Within DFT-HSE06, tetragonal CuZr4Mg in P4/mmm, No. 123 (remark: without LO-TO splitting) is found to have a top optical phonon of 219 cm-1.

Within DFT-PBEsol, tetragonal Al4Ir6VTa in I4/mmm, No. 139 (ε_[001] = +1.2%, uniaxial) is found to have a mean transverse strain of -0.376 %.

rhombohedral SnPbO3 in R-3, No. 148 (pressure: 6 GPa) was studied in HSEsol, where its calculated band gap equals 3.54 eV. As measured, SnPbO3 (Fd-3m) at ambient pressure has a band gap of 2.8 eV (powder, UV-vis diffuse reflectance).

Within PET-OMat-S (machine-learned potential), D019 Mn3Ge ((0001)-plane biaxial strain: +0.8%) (remark: without LO-TO splitting) is found to have a top optical phonon of 290 cm-1.

monoclinic Al3Cd3Sb3S2O in Cm, No. 8 was studied in HISS (remark: doubtful: the gap is so narrow that the bands may be inverted), where its hole mass (harmonic mean over directions) equals 0.225 m_e.

Within PET-OMAD-S (machine-learned potential), tetragonal In7NP6 in I-4m2, No. 119 is found to have a shear modulus (Hill average) of 32.50 GPa, a Young's modulus (Hill average) of 84.70 GPa, an elastic constant C11 of 124.0 GPa, an elastic constant C12 of 35.63 GPa, an elastic constant C13 of 57.55 GPa and an elastic constant C33 of 95.71 GPa.

Within DFT-r2SCAN, monoclinic WMo3O12 in Cm, No. 8 ((001)-plane biaxial strain: +2.4%) is found to have a longest distance from Mo to its first shell of neighbours of 1.767 Å and a strain normal to the (001) plane of -3.617 %.

Within PET-OMAD-S+D3(BJ) (machine-learned potential), Rb2MgC2O6 in R-3m is found to have a lowest optical phonon at the zone centre (negative if imaginary) of 81.88 cm⁻¹, a mean lattice thermal conductivity at 300 K of 1.930 W/(m K), a lattice thermal conductivity across the c axis at 300 K of 2.298 W/(m K), a lattice thermal conductivity along the c axis at 300 K of 1.192 W/(m K) and a mean lattice thermal conductivity at 300 K with a single isotope of each element of 1.936 W/(m K).

Within DFT-PBEsol, rhombohedral AlHgPSe in R3m, No. 160 (remark: doubtful: two programs disagree under PBEsol) is found to have a lattice thermal conductivity along the c axis at 300 K of 1.923 W/(m K) and a mean lattice thermal conductivity at 300 K with a single isotope of each element of 3.058 W/(m K).

Within DFT-r2SCAN, CdMgSSe in R3m (+1.5% biaxial strain in the (0001) plane) is found to have an energy relative to the unstrained cell of 3.392 meV/atom and a mean in-plane stress, positive in tension of 1.391 GPa.

trigonal Zn5MgTe6 in P3m1, No. 156 was studied in MACE-MPA-0 (machine-learned potential), where its volume equals 30.6 Å³/atom.

Within DFT-PBEsol, Ba2SrCaSb2 in P-4m2 is found to have an elastic constant C44 of 3.55 GPa, a Poisson's ratio (Hill average) of 0.362, a longitudinal speed of sound in a polycrystal of 2.894 km/s, a transverse speed of sound in a polycrystal of 1.347 km/s and an elastic Debye temperature of 135.3 K.

Within PET-OMat-S (machine-learned potential), hexagonal Sc2SeS in P63/mmc, No. 194 is found to have an elastic Debye temperature of 427.7 K.

Within DFT-PBEsol, cubic MnPb2TeO6 in Fm-3m, No. 225 (remark: not the ground state) is found to have an energy of formation of -1.19 eV/atom.

Within DFT-HSE06, tetragonal Zn2GeTe4 in I-42m, No. 121 (ε_[100] = -1.5%, uniaxial) (remark: without LO-TO splitting) is found to have a top optical phonon of 233 cm-1.

orthorhombic NbYO4 in Cmmm, No. 65 was studied in DFT-PBEsol, where its energy of formation equals -3.13 eV/atom.